With r2SCAN, we obtain for GaAl7P8 (gallium aluminum phosphide) (space group Pm, No. 6) (ε_[010] = -2%, uniaxial) a lattice constant a of 6.371 Å, a unit-cell parameter b of 7.576 Å, a cell length c of 6.733 Å, a ρ of 2.587 g cm⁻³, an average distance from each atom to its closest neighbor of 2.354 Å and a minimum first-shell distance around Ga of 2.355 Å.

With PBE, we obtain for HfCu (space group P-6m2) a DOS near E_F (about ±0.2 eV) of 0.989 states/eV per atom and an average electron speed at the Fermi level of 3.117 10⁵ m/s.

Calculations on zincblende gallium nitride (space group F-43m, No. 216) (under biaxial strain of +2% in the (001) plane) with PBEsol yield an ε(0) of 10.9. Measurements on unstrained GaN (zincblende, F-43m) find a static permittivity of 9.4 (300 K).

With r2SCAN, we obtain for CoGe (space group Pm-3m) a DOS near E_F (about ±0.2 eV) of 0.257 states/eV per atom, an average electron speed at the Fermi level of 7.661 10⁵ m/s, a spin polarisation in the vicinity of the Fermi level of 30.80 % and a largest atomic spin magnetic moment of 0.979 μ_B.

With LDA, we obtain for beta-Cr2N (space group P-31m) (-0.75% biaxial strain in the (0001) plane) a DOS near E_F (about ±0.2 eV) of 1.030 states/eV per atom.

Calculations on KTlAl2Cl8 (potassium thallium aluminum chloride) (space group Cmmm, No. 65) with PET-MAD-S 1.6 (machine-learned potential) yield a softest optical mode frequency at q = 0 (negative if unstable) of -66.89 cm⁻¹.

Calculations on Ge4Se3S (space group Pc, No. 7) with r2SCAN (remark: doubtful: it includes the strain energy of another functional's geometry) yield an enthalpy of formation of -0.20 eV/atom.

With r2SCAN, we obtain for intermetallic Ti2TaW3 (space group P3m1, No. 156) (under biaxial strain of +1.6% in the (0001) plane, other dimensions fixed) an average distance from each atom to its closest neighbor of 2.766 Å, a minimum first-shell distance around Ta of 2.768 Å and a longest center-to-vertex distance in the Ta coordination polyhedron of 3.310 Å.

With PBEsol, we obtain for potarite (HgPd) a DOS near E_F (about ±0.2 eV) of 0.283 states/eV per atom and an average electron speed at the Fermi level of 9.337 10⁵ m/s.

With PBE, we obtain for Na2SO (space group P31m, No. 157) (under biaxial strain of -2% in the (0001) plane) a cell volume per atom of 17.5 A^3/atom.

With PBEsol, we obtain for SnSi3O8 (space group Immm) a reciprocal of the direction-averaged inverse hole effective mass of 1.314 m₀, a shear modulus (VRH average) of 149.6 GPa, a polycrystalline Young's modulus (Hill) of 375.7 GPa, a VRH Poisson's ratio of 0.256 and a polycrystalline longitudinal sound velocity of 9.432 km/s.

Calculations on intermetallic K2AgBi (space group Cmcm, No. 63) (ε_[100] = +0.75%, uniaxial) with PET-OMAD-S (machine-learned potential) yield a cell volume per atom of 34.7 A^3/atom. Experiment gives unstrained K2AgBi (C2221) a volume of 35.01 Å³/atom (diffraction).